compound & symmetry & system & functional & remark & result & experiment \\
\hline
CoSeS & Pmn21, orthorhombic & - & BEEF-vdW & - & average volume per atom 16 Å³ per atom & - \\
FeNi2 & P-3m1, trigonal & - & PBEsol+SOC & - & electronic DOS in a window of about ±0.4 eV centered on the Fermi energy 1.127 states/eV per atom; largest atomic spin magnetic moment 2.434 μ_B; maximum absolute site-resolved orbital moment m_orb 0.064 μ_B & - \\
Nb5V5Cr2 & Pmma, orthorhombic & 2 + 2 superlattice & r2SCAN & - & average distance from Nb to its 8 nearest neighbors 2.759 angstrom & - \\
PdCu4Au2 & P-4m2, tetragonal & - & PET-MAD-S 1.6 (machine-learned potential) & - & arithmetic mean of the Voigt and Reuss shear moduli 38.63 GPa; polycrystalline Young's modulus (Hill) 105.3 GPa; elastic tensor component C11 163.9 GPa; elastic tensor component C12 115.0 GPa; elastic tensor component C13 113.3 GPa; elastic tensor component C33 145.5 GPa & - \\
LaYZn2As2O2 & P21/m, monoclinic & 2 + 2 superlattice & PBEsol & doubtful & reciprocal of the direction-averaged inverse hole effective mass 0.310 m_0 & - \\
ZrSeHI & - & sheet, two layers, parallel, Se over Zr & HSE06+D3 & doubtful & electron affinity χ 2.3 eV & - \\
Fe2ZnSi & P4/mmm, tetragonal & - & PET-OMat-S (machine-learned potential) & - & average volume per atom 11 Å³ per atom & - \\
LaLuO3 & P2/m & 1 + 1 superlattice & MACE-MPA-0 (machine-learned potential) & - & E_form -3.6 eV atom⁻¹ & - \\
rock-salt ScN & Fm-3m & - & PBEsol & - & bulk modulus K 214 GPa & bulk modulus = 221 GPa (powder, synchrotron XRD in a diamond anvil cell to 53.9 GPa) \\
Ba2CuAgSb2 & P-3m1, trigonal & 2 + 2 superlattice & PBEsol & - & E_form -0.7 eV atom⁻¹ & - \\
Sr2FeRuO6 & Fm-3m, cubic & - & LAK & - & largest atomic spin magnetic moment 4.099 μ_B & - \\
ReTe2 & P63/mmc, hexagonal & - & r2SCAN & - & calculated E_gap 0.0 eV & - \\
TiAlB4 & P6/mmm & 1 + 1 superlattice & r²SCAN+rVV10 & doubtful: it includes the strain energy of another functional's geometry & E_form -0.5 eV atom⁻¹ & - \\
VPd2 & Immm, orthorhombic & - & PET-MAD-S 1.6 (machine-learned potential) & - & average volume per atom 14 Å³ per atom & volume = 14.18 Å³/atom (diffraction) \\
HfV2MoN2 & Imm2, orthorhombic & - & PET-OMAD-S (machine-learned potential) & doubtful: it relaxed to a cell whose proportions differ from the given one's by over 8% & bulk modulus K 212 GPa & - \\
Ge2Po2TeS & Pm & 1 + 1 superlattice & OFR2 & - & electronic DOS in a window of about ±0.4 eV centered on the Fermi energy 0.292 states/eV per atom & - \\